{"compound": "TaNbC2", "space_group": "P-6m2, No. 187", "system": "P = 20 GPa", "method": "PBEsol", "softest optical mode frequency at q = 0 (negative if unstable) [cm^-1]": 180.6}
{"compound": "La2Ni2Au", "space_group": "Cmmm, No. 65", "system": "ε_biax = -0.8% in the (001) plane", "method": "GAM", "computed E_g [eV]": 0.00}
{"compound": "Hf3ZrO8", "space_group": "Amm2, No. 38", "system": "ε_biax = +2% in the (001) plane", "method": "PET-MAD-S 1.6 (machine-learned potential)", "strain-induced change in total energy [meV/atom]": 16.14, "mean in-plane stress σ_∥ (positive = tensile) [GPa]": 11.27}
{"compound": "Cd3MnS3Se", "space_group": "Amm2, No. 38", "method": "TASK", "total magnetic moment per atom [μ_B/atom]": 0.62}
{"compound": "CuV3O8", "space_group": "C2/m, No. 12", "method": "HSE06", "remark": "doubtful: the result may have an error that comes from the set-up or the analysis", "total magnetic moment per atom [μ_B/atom]": 0.00}
{"compound": "ZrCu4Zn", "space_group": "F-43m, No. 216", "method": "PET-OMat-S (machine-learned potential)", "formation energy from the elements [eV per atom]": -0.15}
{"compound": "CdLa2MnO6", "space_group": "R3, No. 146", "system": "R3 configuration, 43% heteroatomic pairs", "method": "HSE06", "computed E_g [eV]": 3.66}
{"compound": "HgV2O6", "space_group": "Amm2", "method": "B3PW91", "computed min. direct gap [eV]": 3.095}
{"compound": "Sn4HfZr3S12", "space_group": "Pm", "method": "r2SCAN", "computed E_g [eV]": 1.24}
{"compound": "WRu2Pt", "space_group": "Amm2, No. 38", "system": "-3% biaxial strain parallel to (001), zero out-of-plane strain", "method": "HSE06", "computed E_g [eV]": 0.00}
{"compound": "TaNb2MoS8", "space_group": "Pmm2", "system": "+1% uniaxial strain along [100]", "method": "rev-vdW-DF2", "cell volume per atom [Å^3/atom]": 19.1}
{"compound": "Li3VO4 (trilithium vanadate)", "space_group": "I-42m, No. 121", "method": "r2SCAN", "remark": "doubtful", "average electron effective mass [m_e]": 5.33}
{"compound": "Rh5InAl4", "space_group": "P4/mmm", "method": "PET-OMAD-S (machine-learned potential)", "formation energy from the elements [eV per atom]": -0.96}
{"compound": "Sn2PtS6", "space_group": "P-3m1, No. 164", "method": "LDA (VWN)", "computed E_g [eV]": 0.68}
{"compound": "TiAu2Al", "space_group": "P4/mmm, No. 123", "method": "PBEsol", "softest optical mode frequency at q = 0 (negative if unstable) [cm^-1]": 61.97}
{"compound": "TaPt2Al5", "space_group": "I4/mmm, No. 139", "method": "AM05", "remark": "doubtful: it includes the strain energy of another functional's geometry", "formation energy from the elements [eV per atom]": -0.59}
{"compound": "VSi2C3", "space_group": "P3m1, No. 156", "system": "P = 6 GPa", "method": "MACE-MPA-0 (machine-learned potential)", "cell volume per atom [Å^3/atom]": 10.5}
{"compound": "LiHf2N3", "space_group": "P-3m1, No. 164", "method": "HSE06", "formation energy from the elements [eV per atom]": -1.69}
{"compound": "SrOsFeSe6", "space_group": "P-31m, No. 162", "method": "HSE06", "remark": "not the ground state; doubtful: the cells may differ in a second way, such as a distortion that only some of them made, so their differences needn't come from the stated change", "total magnetic moment per atom [μ_B/atom]": 0.42}
{"compound": "TiNb3Co8", "space_group": "P3m1", "method": "PET-OMat-S (machine-learned potential)", "softest optical mode frequency at q = 0 (negative if unstable) [cm^-1]": 51.61}
{"compound": "Ca4SnTe5", "space_group": "I4/mmm, No. 139", "system": "P = 3 GPa", "method": "r2SCAN", "cell volume per atom [Å^3/atom]": 30.6}
{"compound": "2H-molybdenum(IV) telluride", "expt.": "MoTe2 (P21/m): formation enthalpy -84 kJ/mol (powder, 298.15 K, quoted from O'Hare and Hope)", "method": "r2SCAN", "remark": "doubtful: it includes the strain energy of another functional's geometry", "formation energy from the elements [eV per atom]": -0.30}
{"compound": "HSbS2", "space_group": "C2/m, No. 12", "method": "ωB97X", "computed E_g [eV]": 6.42}
{"compound": "Ni6GaAl5", "space_group": "Cmmm, No. 65", "method": "PBEsol", "softest optical mode frequency at q = 0 (negative if unstable) [cm^-1]": 78.98}
{"compound": "BaCa2NP", "space_group": "P4/mmm, No. 123", "system": "keeping the SrCa2NP lattice", "method": "PBEsol+D3(BJ)", "computed E_g [eV]": 0.00}
{"compound": "CeGd2In3", "space_group": "P4/mmm, No. 123", "method": "PET-OMat-S (machine-learned potential)", "softest optical mode frequency at q = 0 (negative if unstable) [cm^-1]": 54.34}
{"compound": "NaBa4Ta3O12", "space_group": "Im-3m, No. 229", "method": "LDA", "remark": "doubtful: it includes the strain energy of another functional's geometry", "formation energy from the elements [eV per atom]": -3.30}
{"compound": "Nb2WMo5", "space_group": "Imm2", "method": "LDA", "average DOS within approximately ±0.2 eV of the Fermi level [states/eV per atom]": 0.485}
{"compound": "GaAl4BAs6", "space_group": "P3m1, No. 156", "method": "PET-OMAD-S (machine-learned potential)", "cell volume per atom [Å^3/atom]": 21.3}
{"compound": "SrIn2SnO6", "space_group": "R-3", "system": "+1% biaxial strain in the (0001) plane", "method": "HSE06", "computed min. direct gap [eV]": 3.881, "strain-induced change in total energy [meV/atom]": 2.744, "mean in-plane stress σ_∥ (positive = tensile) [GPa]": 3.007}
{"compound": "YBi (yttrium monobismuthide)", "space_group": "Pm-3m, No. 221", "method": "rMS-RPBEl", "cell volume per atom [Å^3/atom]": 29.4}
{"compound": "Cu2GaFeO4", "space_group": "P-6m2, No. 187", "system": "[1-100]–[0001] shear strain: +2.25%", "expt.": "CuGa0.5Fe0.5O2 (alloy, delafossite, R-3m): optical gap 3.4 eV (film, direct)", "method": "BEEF-vdW", "computed E_g [eV]": 0.00}